Simulation summary

crystal; symmetry; system; method; remark; result; experiment
Ba2YCu5S6; C2/m, #12; -; hybrid DFT (HSE06); -; calculated smallest direct gap 2.134 eV; -
yttrium chloride (YCl3); P63/m, #176; under 2 GPa; rSCAN; -; electron effective mass 1.07 m_e; -
cadmium fluoride (CdF2); -; two-dimensional (2D) nanosheet, +1% in-plane biaxial strain; DFT (LDA); -; ionization potential 8.79 eV; -
K2Na2OI2; I4/mmm, #139; -; DFT-PBEsol; -; calculated smallest direct gap 1.422 eV; -
Sr2HfPbO6; P4/mmm; -; SevenNet-0 (machine-learned potential); -; "shear modulus (Hill average) 71.62 GPa; Young's modulus (Hill average) 181.7 GPa; elastic constant C11 225.8 GPa; elastic constant C12 107.2 GPa; elastic constant C13 62.96 GPa; elastic constant C33 257.8 GPa"; -
InGa3As3Sb; Cm; +1.5% uniaxial strain along [001]; CHGNet 0.3.0 (machine-learned potential); -; volume 26.7 Å³/atom; -
1T-palladium ditelluride; -; -; WC; -; density of states within about 0.2 eV of the Fermi level 0.494 states/eV per atom; -
Ga4Se3S; P3m1; -1% uniaxial strain along [1-100]; PBEsol+D3(BJ); -; hole mass (harmonic mean over directions) 0.245 m_e; -
Fe2CoMn2; I4mm, #107; -; DFT (LDA); -; magnetic moment 1.77 μB/atom; -
GaAl2N3; P3m1; -; DFT-PBE; -; "lattice constant a 3.157 Å; lattice constant c 15.30 Å; density 4.166 g/cm³; mean distance to the nearest neighbour 1.916 Å"; -
TiVO4; P-421m, #113; +2% [110] uniaxial strain; PET-OMat-S (machine-learned potential); -; volume 10.6 Å³/atom; -
ZnReS4; P2/m, #10; -; LDA (VWN); -; density of states within about 0.2 eV of the Fermi level 0.460 states/eV per atom; -
LaMnO3; Pm-3m; at 12 GPa; vdW-DF-cx; -; "density of states within about 0.2 eV of the Fermi level 0.246 states/eV per atom; spin polarisation near the Fermi level -27.71 %; largest spin moment on one atom 2.976 μB"; LaMnO3 (orthorhombic, Pnma) at ambient pressure: ordered moment 3.7 μB (for Mn, 4.2 K)
Sc2In2YN5; R3m, #160; -; DFT-PBE; -; electron effective mass 0.37 m_e; -
HfZrTi2O8; C2/m, #12; -1% biaxial strain parallel to (100); DFT (r2SCAN); -; "hole mass (harmonic mean over directions) 2.095 m_e; energy relative to the unstrained cell 2.450 meV/atom; mean in-plane stress, positive in tension -3.213 GPa"; -
SnGe2SiO8; Immm; +4.5% uniaxial strain along [001], other dimensions held; PBE+D3; -; hole mass (harmonic mean over directions) 1.474 m_e; -
RbSrI3; Pnma, #62; -; RPBE; -; electron effective mass 0.70 m_e; -
Rb2HgF4; I4/mmm; at 2 GPa; DFT (r2SCAN); doubtful; "lattice constant c 13.62 Å; shortest distance from Hg to its first shell of neighbours 2.255 Å; longest distance from Hg to its first shell of neighbours 2.258 Å"; Rb2HgF4 (I4/mmm) at ambient pressure: c = 13.757 Å (single crystal, single-crystal diffraction)
AgPt2YO4; Immm, #71; lattice parameters set to AgPt2BiO4 values; DFT-PBEsol; -; "mean distance to the nearest neighbour 2.073 Å; mean distance from the Y site to its 8 nearest neighbours 2.425 Å"; -
BiSbTe3; Pmc21, #26; -; PBE+D3(BJ); -; volume 32.5 Å³/atom; -
AuSbPI; P3m1, #156; -; PBE+D3(BJ); -; formation energy 0.10 eV/atom; -
TlCl; Cmcm; -0.5% biaxial strain in the (100) plane; DFT-PBE; -; hole mass (harmonic mean over directions) 0.452 m_e; unstrained TlCl (Pm-3m): hole mass 0.58 m_e (along [100], polaron mass, X point, parallel to 100, cyclotron resonance)
diamond-cubic Ge; Fd-3m; -; DFT-PBE; -; "Vickers hardness (empirical estimate) 6.678 GPa; longitudinal speed of sound in a polycrystal 4.844 km/s; transverse speed of sound in a polycrystal 2.958 km/s; elastic Debye temperature 337.8 K"; Vickers hardness 7.5 GPa (single crystal, 300 K), longitudinal speed of sound 5.41 km/s, transverse speed of sound 3.2 km/s (cubic), Debye temperature 360 K (approximate value)
Ti2SiGe; Pmmm, #47; -; DFT-PBEsol; -; longest distance from Ti to its first shell of neighbours 2.875 Å; -
W3MoTe8; P-6m2; -; r2SCAN+rVV10; -; "shear modulus (Hill average) 31.72 GPa; Young's modulus (Hill average) 75.32 GPa; elastic constant C11 136.7 GPa; elastic constant C12 28.51 GPa; elastic constant C13 11.19 GPa"; -
Na3Fe3PtO8; R-3m, #166; -; PET-OMat-S (machine-learned potential); not the ground state; bulk modulus 95 GPa; -
TiSiC2; P3m1; +3% biaxial strain in the (0001) plane; DFT-PBEsol; -; calculated smallest direct gap 0.931 eV; -
manganese bromide (MnBr2); C2/m, #12; -; r2SCAN+rVV10; -; largest spin moment on one atom 4.495 μB; MnBr2 (CdI2 type, P-3m1): ordered moment 5 μB (for Mn)
antimony(III) telluride (Sb2Te3); -; two-dimensional (2D) nanosheet, ε = +1.6% along the shortest lattice translation, zero transverse strain; DFT-PBE; -; lowest optical phonon at the zone centre (negative if imaginary) 44.24 cm⁻¹; -
cupric oxide (CuO); P4/nmm, #129; -; WC; -; calculated band gap 0.00 eV; -
Hf2ZrS6; P-3m1, #164; -1.5% biaxial strain parallel to (0001); PET-OMAD-S+D3(BJ) (machine-learned potential); -; volume 19.9 Å³/atom; -
Ca2BiCl; P3m1, #156; -; DFT (LDA); -; electron effective mass 0.23 m_e; -